Calculated properties

* NbNi2CoAl2 (Pmma): DFT-PBEsol formation energy per atom -0.46 eV per atom
* M'-LuTaO4 (P2/c): DFT-r2SCAN average volume per atom 12.0 Å^3/atom [lab value: volume = 11.92 Å³/atom (diffraction)]
* tetragonal Bi₃Au₄Sb (I4/mmm, no. 139): SCAN calculated band-gap energy 0.00 eV
* UNi5 (F-43m), +4.5% biaxial strain in the (111) plane, other dimensions held: r2SCAN+SOC E(ε) − E(0) 65.44 meV/atom, direction-averaged in-plane stress σip (positive for tension) 16.63 GPa
* TaW2B4 (Immm), +1.12% shear strain between [100] and [010]: DFT-r2SCAN calculated band-gap energy 0.00 eV
* monoclinic ordered WAl₀.₅In₀.₅S₄ (Cm, no. 8): DFT-PBEsol formation energy per atom -0.60 eV per atom
* monoclinic Al₆Fe₆Cu₃Mn (C2, no. 5), (010) plane strained biaxially by -1%: DFT-PBEsol net spin moment 0.19 μB per atom
* NaBiS2 (I41/amd): PET-OMAD-S (machine-learned potential) E − E(R-3m) 20.83 meV/atom
* hexagonal SnCuSr (P6₃/mmc, no. 194): DFT-r2SCAN calculated band-gap energy 0.00 eV
* tetragonal Mn₄MgSe₂Te₃ (I-4m2, no. 119): DFT-PBEsol formation energy per atom -0.17 eV per atom
* orthorhombic Sn₄CuLiScHf (Pmm2, no. 25): DFT-r2SCAN average volume per atom 20.4 Å^3/atom
* gamma′-trinickel aluminide (Pm-3m, no. 221), (001) plane strained biaxially by +2%: OFR2 DOS near EF (about ±0.2 eV) 0.735 states/eV per atom, mean magnitude of the group velocity on the Fermi surface 2.659 10⁵ m/s, spin polarization near the Fermi level -54.63 %, largest local magnetic moment (spin contribution) 0.298 μB [lab value: unstrained Ni3Al (cubic Cu3Au type (L1_2), Pm-3m): ordered moment = 0.075 μB (for Ni, magnetisation)]